Calculated properties

Q: What does hybrid DFT (HSE06) give for Sb substituting for As in KNa2AsI6 [R3] (1 in 4)?
A: The theoretical largest spacing between adjacent energy levels near the Fermi level is 3.177 eV and the theoretical ε(lowest unoccupied) − ε(highest occupied) is 3.177 eV.

Q: What does hybrid DFT (HSE06) give for ordered Ga0.4Al0.6P [I-4m2, tetragonal]?
A: The theoretical largest spacing between adjacent energy levels near the Fermi level is 2.274 eV and the theoretical ε(lowest unoccupied) − ε(highest occupied) is 2.274 eV.

Q: What does HISS give for AgNi2AsO6 [R3, rhombohedral]?
A: The theoretical largest spacing between adjacent energy levels near the Fermi level is 1.980 eV, the theoretical ε(lowest unoccupied) − ε(highest occupied) is 1.980 eV and the largest local magnetic moment (spin contribution) is 1.759 μ_B.

Q: What does hybrid DFT (HSE06) give for Se_Sb (site 7 of 7) in In4Al3Sb7 [Cm, monoclinic] (1 in 21) (remark: doubtful: the cell, or its vacuum, may be too small for this result)?
A: The theoretical largest spacing between adjacent energy levels near the Fermi level is 0.436 eV.

When undoped BaZr0.5Sn0.5O3 (alloy, Pm-3m) is measured, the band gap is 4.2 eV (UV-vis diffuse reflectance at room temperature).
Task: estimate the GW (G₀W₀@r2SCAN) result for neutral Zr_Sn in Ba2ZrSnO6 [Fm-3m, cubic] (40-atom cell).
Answer: theoretical largest spacing between adjacent energy levels near the Fermi level 5.656 eV and theoretical ε(lowest unoccupied) − ε(highest occupied) 5.656 eV

Experimentally, In0.25Ga0.75As (alloy, F-43m) has a band gap of 1.18 eV (film, strained on GaAs, optical measurement).
Q: What does hybrid DFT (HSE06) give for ordered In0.25Ga0.75As [Pm, monoclinic]?
A: The theoretical largest spacing between adjacent energy levels near the Fermi level is 0.798 eV and the theoretical ε(lowest unoccupied) − ε(highest occupied) is 0.798 eV.

Task: estimate the hybrid DFT (HSE06) result for Se_S (site 3 of 3) in ordered AgTe0.5S1.5 [Cc, monoclinic] (16.7% Se).
Answer: theoretical largest spacing between adjacent energy levels near the Fermi level 2.375 eV and theoretical ε(lowest unoccupied) − ε(highest occupied) 2.375 eV

Task: estimate the hybrid DFT (HSE06) result for Sr2ZnNSb [P21/m, monoclinic].
Answer: theoretical largest spacing between adjacent energy levels near the Fermi level 1.036 eV and theoretical ε(lowest unoccupied) − ε(highest occupied) 1.036 eV

Q: What does HSE12 give for a neutral Cu-on-P antisite in K3Cu3P2 [R-3m] (32-atom cell)?
A: The theoretical largest spacing between adjacent energy levels near the Fermi level is 1.383 eV and the theoretical ε(lowest unoccupied) − ε(highest occupied) is 1.383 eV.

Task: estimate the DD-r2SCANH result for neutral Te_Se (site 2 of 3) in Ga8TeSe3S4 [Pm, monoclinic] (32-atom cell).
Answer: theoretical largest spacing between adjacent energy levels near the Fermi level 2.201 eV and theoretical ε(lowest unoccupied) − ε(highest occupied) 2.201 eV

Task: estimate the DFT (r2SCAN) result for In_Zn in wurtzite-stannite Cu2ZnSnS4 (1 in 4).
Answer: theoretical largest spacing between adjacent energy levels near the Fermi level 0.249 eV and theoretical ε(lowest unoccupied) − ε(highest occupied) 0.000 eV

Q: What does hybrid DFT (HSE06) give for Sb_Te in CdHg2Se2Te [Cm, monoclinic] (1 in 6)?
A: The theoretical largest spacing between adjacent energy levels near the Fermi level is 0.324 eV and the theoretical ε(lowest unoccupied) − ε(highest occupied) is 0.000 eV.

Q: What does r2SCAN+rVV10 give for ordered CdS0.5Se0.5 [I212121, orthorhombic]?
A: The theoretical largest spacing between adjacent energy levels near the Fermi level is 1.196 eV and the theoretical ε(lowest unoccupied) − ε(highest occupied) is 1.196 eV.

Task: estimate the RS-DDH result for Cd2Hg3Zn3S8 [P-4, tetragonal].
Answer: theoretical largest spacing between adjacent energy levels near the Fermi level 1.740 eV and theoretical ε(lowest unoccupied) − ε(highest occupied) 1.740 eV

Task: estimate the RS-DDH result for Ra2MnF6 [P-3m1, trigonal].
Answer: theoretical largest spacing between adjacent energy levels near the Fermi level 7.032 eV, theoretical ε(lowest unoccupied) − ε(highest occupied) 7.032 eV and largest local magnetic moment (spin contribution) 4.639 μ_B

Q: What does DFT (r2SCAN) give for As_S (site 1 of 4) in Hg3Zn3S4Se2 [Pmm2, orthorhombic] (1 in 8)?
A: The theoretical largest spacing between adjacent energy levels near the Fermi level is 0.375 eV and the theoretical ε(lowest unoccupied) − ε(highest occupied) is 0.000 eV.

In the lab, undoped ZnSnO3 (R-3) shows an optical gap of 3.7 eV (at an unstated temperature, by optical absorption).
Task: estimate the hybrid DFT (HSE06) result for Co_Zn in ilmenite-type ZnSnO3 [R-3, rhombohedral] (12.5% Co).
Answer: theoretical largest spacing between adjacent energy levels near the Fermi level 2.562 eV, theoretical ε(lowest unoccupied) − ε(highest occupied) 2.562 eV, net spin magnetization integrated over the cell 3 μ_B and largest local magnetic moment (spin contribution) 2.696 μ_B

As measured, MgTa2O6 (P42/mnm) has a band gap of 4.28 eV (absorption edge in optical transmission).
Task: estimate the hybrid DFT (HSE06) result for MgTa2O6 [P42/mnm, tetragonal].
Answer: theoretical largest spacing between adjacent energy levels near the Fermi level 4.373 eV and theoretical ε(lowest unoccupied) − ε(highest occupied) 4.373 eV

Q: What does hybrid DFT (HSE06) give for neutral In_Sb (site 1 of 2) in ordered InP0.5Sb0.5 [P1, triclinic] (32-atom cell)?
A: The theoretical largest spacing between adjacent energy levels near the Fermi level is 0.310 eV and the theoretical ε(lowest unoccupied) − ε(highest occupied) is 0.310 eV.

Q: What does HSE12s give for ordered CdSe0.5Te0.5 [Cm, monoclinic]?
A: The theoretical largest spacing between adjacent energy levels near the Fermi level is 1.400 eV and the theoretical ε(lowest unoccupied) − ε(highest occupied) is 1.400 eV.

Task: estimate the DFT (r2SCAN) result for Al_Si in ZnIn6SiN8 [P-42m, tetragonal] (1 in 4).
Answer: theoretical largest spacing between adjacent energy levels near the Fermi level 0.216 eV and theoretical ε(lowest unoccupied) − ε(highest occupied) 0.000 eV

Task: estimate the hybrid DFT (HSE06) result for As substituting for Te (site 2 of 7) in Cd2Hg2Zn3Te7 [Cm] (1 in 21) (remark: doubtful).
Answer: theoretical largest spacing between adjacent energy levels near the Fermi level 0.942 eV

In the lab, undoped CdP2 (phase not stated) shows a band gap of 2.02 eV.
Q: What does DFT (r2SCAN) give for Au_Cd in CdP2 [Pna21, orthorhombic] (1 in 8)?
A: The theoretical largest spacing between adjacent energy levels near the Fermi level is 1.474 eV and the theoretical ε(lowest unoccupied) − ε(highest occupied) is 0.000 eV.

In experiments on undoped Ga2O3 (α, corundum, R-3c), the band gap is 5.1 eV.
Task: estimate the hybrid DFT (HSE06) result for Ta_Ga in α-Ga2O3 (1 in 16) (remark: doubtful: the moment doesn't fit the electron count, so bands are partly filled on this k-mesh).
Answer: theoretical largest spacing between adjacent energy levels near the Fermi level 4.448 eV, theoretical ε(lowest unoccupied) − ε(highest occupied) 0.000 eV, net spin magnetization integrated over the cell 1.75 μ_B and largest local magnetic moment (spin contribution) 1.240 μ_B

Task: estimate the hybrid DFT (HSE06) result for BaCrSeO6 [C2].
Answer: theoretical largest spacing between adjacent energy levels near the Fermi level 2.602 eV, theoretical ε(lowest unoccupied) − ε(highest occupied) 2.602 eV and largest local magnetic moment (spin contribution) 2.024 μ_B

Q: What does hybrid DFT (HSE06) give for neutral V_S (site 6 of 7) in MgCd2Zn4S7 [Cm, monoclinic] (28-atom cell)?
A: The theoretical largest spacing between adjacent energy levels near the Fermi level is 2.383 eV and the theoretical ε(lowest unoccupied) − ε(highest occupied) is 2.383 eV.

Task: estimate the M11 result for AlTiTaO6 [P42nm].
Answer: theoretical largest spacing between adjacent energy levels near the Fermi level 9.395 eV and theoretical ε(lowest unoccupied) − ε(highest occupied) 9.395 eV

Measurements on undoped SrTa2O6 (Pnma) find a band gap of 4.4 eV (powder, diffuse-reflection absorption spectroscopy).
Q: What does GW (G₀W₀@HSE06) give for As_O (site 2 of 4) in SrTa2O6 [Pnma, orthorhombic] (1 in 24) (remark: doubtful)?
A: The theoretical largest spacing between adjacent energy levels near the Fermi level is 2.223 eV.

Q: What does DFT (r2SCAN) give for neutral V_O (site 7 of 8) in NiTeO2 [P1, triclinic] (32-atom cell)?
A: The theoretical largest spacing between adjacent energy levels near the Fermi level is 0.219 eV and the theoretical ε(lowest unoccupied) − ε(highest occupied) is 0.219 eV.

Q: What does HISS give for B substituting for Zn in ZnN6 [P1] (1 in 4)?
A: The theoretical largest spacing between adjacent energy levels near the Fermi level is 3.706 eV, the theoretical ε(lowest unoccupied) − ε(highest occupied) is 3.706 eV, the net spin magnetization integrated over the cell is 1 μ_B and the largest local magnetic moment (spin contribution) is 0.297 μ_B.

As measured, undoped KTaO3 (perovskite, Pm-3m) has a band gap of 3.5 eV (approximate).
Q: What does hybrid DFT (HSE06) give for S substituting for O in KTaO3 [Pm-3m] (8.33% S)?
A: The theoretical largest spacing between adjacent energy levels near the Fermi level is 3.157 eV and the theoretical ε(lowest unoccupied) − ε(highest occupied) is 3.157 eV.

Task: estimate the hybrid DFT (HSE06) result for Be_B in In3BN4 [P-43m, cubic] (1 in 8).
Answer: theoretical largest spacing between adjacent energy levels near the Fermi level 0.762 eV